DFT results

Y2VSbO8 in I-4m2 by GGA-PBEsol -> calculated band gap 3.19 eV
Zr2ZnIn in Cmmm by GGA-PBEsol -> calculated band gap 0.00 eV
RhIn6 in P4/mmm by HISS+SOC -> calculated band gap 0.00 eV
BaCoCuP2 in I-4m2 by HSE -> calculated band gap 0.00 eV
sodium metagallate in I-42d, -2% biaxial strain in the (100) plane by RS-DDH -> calculated band gap 6.02 eV
FePdCu2 in P4mm, -1% uniaxial strain along [100] by MGGAC -> calculated band gap 0.00 eV
ordered In0.75Al0.25N in P-43m, +2% biaxial strain in the (001) plane by PBE0 -> calculated band gap 2.06 eV
PbSi3CGe3 in Pmm2, +1.2% biaxial strain in the (100) plane by HSE (remark: doubtful) -> calculated band gap 0.25 eV
AuIn2 in Fm-3m, +1.6% uniaxial strain along [111] by r2SCAN+SOC -> calculated band gap 0.00 eV [experimental value: unstrained AuIn2 (Fm-3m): band gap = 0 eV (a metal, no gap)]
TiSeTe in P-3m1 by HSEsol -> calculated band gap 0.00 eV
weberite-type La3TaO7, -3% uniaxial strain along [010] by HSE -> calculated band gap 4.89 eV [experimental value: unstrained La3TaO7 (orthorhombic weberite, Cmcm): band gap = 4.6 eV]
zinc aluminate spinel, -1.5% biaxial strain in the (001) plane by r²SCAN -> calculated band gap 4.87 eV
MgCd2S2Se in I-4m2 by WC -> calculated band gap 1.42 eV
ordered Ga0.4Al0.6P0.6As0.4 in R3m, +1% biaxial strain in the (0001) plane, other dimensions held by GGA-PBEsol -> calculated band gap 1.19 eV
In5AlP4As2 in P3m1, on the lattice of In5AlP4Sb2 by LDA -> calculated band gap 0.00 eV
ordered BeS0.5Se0.5 in P-4m2, +0.8% uniaxial strain along [110] by r2SCAN0 -> calculated band gap 4.40 eV
ordered In0.25Al0.75N in Pm, +2% biaxial strain in the (010) plane by DD-RSH-CAM -> calculated band gap 3.47 eV
Hf3PtS3Se5 in P3m1, -1% biaxial strain in the (0001) plane by HSE -> calculated band gap 0.58 eV
VMo3N4 in P-6m2, +2.4% shear strain between [0001] and [1-100] by PBEsol+DMFT -> calculated band gap 0.00 eV
BeSiSb2 in I-42d by r²SCAN -> calculated band gap 0.63 eV
MgSi2 in R-3m by HSE -> calculated band gap 0.00 eV
WNb2Al in P4/mmm by HSE -> calculated band gap 0.00 eV
orthorhombic SrCuO2 by WC (remark: doubtful: a missing or small moment may come from starting with too little spin, or none) -> calculated band gap 0.00 eV [experimental value: optical gap = 1.42 eV (roughly, for light polarised along the Cu–O chains, at 300 K, by optical absorption and photoreflectance, on a single crystal)]
HfNbZnIn in P4mm by HSE03 -> calculated band gap 0.00 eV
beta-lead(IV) oxide in P42/mnm, +1.5% uniaxial strain along [100], other dimensions held by HSE -> calculated band gap 0.38 eV [experimental value: unstrained PbO2 (β, P42/mnm): optical gap = 1.7 eV]
germanium(IV) sulfide in I-42d, -1.2% uniaxial strain along [110] by HSE (remark: doubtful: the k-points may have missed a band edge, or a crossing of bands) -> calculated band gap 3.83 eV [experimental value: unstrained GeS2 (phase not stated): band gap = 3.4 eV]
ZrNbGaC in P63mc by HSE -> calculated band gap 0.00 eV
TiTa2AlC2 in P63/mmc by WC -> calculated band gap 0.00 eV
HfV2SiC4 in P3m1 by r2SCAN+rVV10 -> calculated band gap 0.00 eV
BeCuAgGeS4 in I-4 by HISS+SOC -> calculated band gap 2.08 eV
ordered In0.2Al0.8N in R3m by r²SCAN -> calculated band gap 1.77 eV [experimental value: In0.2Al0.8N (alloy, P63mc): band gap = 4.44 eV (film, in the basal plane, 300 K, spectroscopic ellipsometry)]
ScAsS3 in R3c by revPBE0 -> calculated band gap 3.36 eV